crystal; space group; case; method; result; lab value
In2AlAsSb2; #22; under biaxial strain of +3% in the (001) plane; PBEsol; V/N 24.9 Å^3/atom; -
GaAlAsSb; #25; -; MACE-MPA-0 (machine-learned potential); ΔHf -0.27 eV per atom; -
Sc3Al2N5; #139; -; PBE; K0 206 GPa; -
α-iron; -; -; r²SCAN; "near-Fermi-level density of states (DOS, window half-width ≈ 0.2 eV) 0.750 states/eV per atom; ⟨vF⟩ 4.448 10⁵ m/s; degree of spin polarisation around EF -67.71 %; VRH shear modulus G 66.98 GPa; modulus of elasticity (Hill average) 178.3 GPa; c11 226.2 GPa"; shear modulus = 81.6 GPa (293 K, soft), Young's modulus = 211.4 GPa (bcc), C11 = 233.1 GPa (single crystal, 300 K)